Formation energy: theory against experiment

PbI2 (P-3m1): calculated: HSE06+D3 -0.673 eV/atom; DFT-LDA -0.586 eV/atom; DFT (PBE) -0.674 eV/atom | measured: -175.48 kJ/mol, or -0.60624 eV/atom (formation enthalpy, 298 K); -175.5 kJ/mol, or -0.6063 eV/atom (formation enthalpy, standard enthalpy quoted from a thermochemical table); -41.85 kcal/mol, or -0.6049 eV/atom (formation enthalpy, CdI2 type, 298 K); -175 kJ/mol, or -0.606 eV per atom (formation enthalpy)
LuCl3 (C2/m): calculated: r2SCAN meta-GGA -2.568 eV/atom; rev-vdW-DF2 -2.406 eV/atom; r2SCAN+rVV10 -2.621 eV/atom; PBE+D3(BJ) -2.366 eV/atom | measured: -226 kcal/mol, or -2.45 eV/atom (formation enthalpy, 298 K, critical evaluation of experiments); -227.9 kcal/mol, or -2.471 eV/atom (formation enthalpy, 298 K); -925.9 kJ/mol, or -2.399 eV/atom (formation enthalpy); -227.8 kcal/mol, or -2.47 eV/atom (formation enthalpy, 298 K, solution calorimetry)
CdCl2-type CoCl2 (R-3m): calculated: r2SCAN meta-GGA -1.024 eV/atom; DFT (PBEsol) -0.605 eV/atom; HSE06 hybrid DFT -1.276 eV/atom; HSEsol -1.244 eV/atom; BEEF-vdW, with its ensemble's spread -0.744 eV/atom | measured: -312.5 kJ/mol, or -1.08 eV/atom (formation enthalpy, hexagonal, 298 K)
α-TeO2 (P41212): calculated: HSE06 hybrid DFT -0.933 eV/atom; DFT (PBE) -0.976 eV/atom; r2SCAN meta-GGA -1.056 eV/atom; DFT (PBEsol) -1.076 eV/atom; DFT-LDA -1.292 eV/atom | measured: -77.1 kcal/mol, or -1.11 eV/atom (formation enthalpy, 298 K)
TiB2 (P6/mmm): calculated: a learned potential, on a structure that the potential relaxed and DFT didn't, by a learned potential, on a structure that it relaxed and DFT didn't -1.05 eV/atom | measured: -70 kcal/mol, or -1.01 eV/atom (formation enthalpy, 298 K)
yavapaiite (KFe(SO4)2): calculated: r2SCAN meta-GGA -1.697 eV/atom; PBE+U -2.001 eV/atom; r2SCAN+U -1.792 eV/atom | measured: -2042 kJ/mol, or -1.764 eV/atom (formation enthalpy, powder, 298 K, high-temperature oxide melt drop solution calorimetry)
zinc-blende HgSe: calculated: PBE0 -0.324 eV/atom; DFT (PBEsol) -0.206 eV/atom; DFT (PBE) -0.219 eV/atom; HSE06 hybrid DFT -0.322 eV/atom; r2SCAN meta-GGA -0.256 eV/atom | measured: -10.4 kcal/mol, or -0.225 eV/atom (formation enthalpy, 298 K); -57 kJ/mol, or -0.295 eV/atom (formation enthalpy, α, 298.15 K, third-law evaluation, uncertainty 20, torsion-effusion vapour pressure); -59 kJ/mol, or -0.306 eV/atom (formation enthalpy, cubic)
tetragonal LaC2 (I4/mmm): calculated: HSE06 hybrid DFT -0.216 eV/atom; DFT-LDA -0.037 eV/atom; PET-OMATPES (a learned potential that was trained on r2SCAN), at its own relaxed structure and not DFT's -0.34 eV/atom; DFT (PBE) -0.247 eV/atom; PBE0 -0.223 eV/atom | measured: -17 kcal/mol, or -0.246 eV/atom (formation enthalpy, 298 K)
rhombohedral Al4C3 (R-3m): calculated: PBE0 -0.192 eV/atom; DFT (PBEsol) -0.114 eV/atom; DFT-LDA -0.14 eV/atom; HSE06 hybrid DFT -0.177 eV/atom; r2SCAN meta-GGA -0.22 eV/atom | measured: -215.8 kJ/mol, or -0.3195 eV/atom (formation enthalpy, 298 K)
AlB2-type MoB2: calculated: r2SCAN meta-GGA -0.272 eV/atom; DFT-LDA -0.347 eV/atom; DFT (PBEsol) -0.343 eV/atom; vdW-DF-cx -0.324 eV/atom; DFT (PBE) -0.292 eV/atom | measured: -96.2 kJ/mol, or -0.332 eV/atom (formation enthalpy, hexagonal, 298 K); -96.3 kJ/mol, or -0.333 eV/atom (formation enthalpy, hexagonal, 298 K)
PdSn4 (Ccce): calculated: r2SCAN meta-GGA -0.151 eV/atom; DFT (PBE) -0.231 eV/atom; DFT (PBEsol) -0.297 eV/atom; DFT-LDA -0.284 eV/atom; revPBE -0.171 eV/atom | measured: -135 kJ/mol, or -0.2798 eV/atom (formation enthalpy)
zinc-blende InSb: calculated: HSE06 hybrid DFT -0.227 eV/atom; DFT-LDA -0.086 eV/atom; DFT (PBE) -0.123 eV/atom; PBE0 -0.252 eV/atom; r2SCAN meta-GGA -0.249 eV/atom | measured: -30.5 kJ/mol, or -0.158 eV/atom (formation enthalpy, cubic, 298 K); -7.44 kcal/mol, or -0.161 eV/atom (formation enthalpy, 298 K); -29.3 kJ/mol, or -0.152 eV/atom (formation enthalpy, zincblende, 298 K)